DFT results

HSE06+D3 gives rhombohedral CB₄Cl₆O (space group R3m, #160) (under 1.5 GPa pressure) (remark: without LO-TO splitting) a highest zone-center phonon frequency of 2264 cm-1.
Measurements on unstrained HfO2 (P21/c) find a highest zone-centre phonon of 773 cm⁻¹ (Raman scattering). r2SCAN meta-GGA gives cubic HfO₂ (space group Fm3̄m, #225) (keeping the AmO₂ lattice) (remark: without LO-TO splitting) a highest zone-center phonon frequency of 443 cm-1.
DFT (PBEsol) predicts that trigonal Ca₃CoNb₂O₉ (space group P3̄m1, #164) (remark: without LO-TO splitting) has a highest zone-center phonon frequency of 849 cm-1.
DFT-LDA gives hexagonal SnSSe (space group P6₃mc, #186) (biaxially strained by +3% in the (0001) plane, cell otherwise fixed) (remark: without LO-TO splitting) a highest zone-center phonon frequency of 301 cm-1.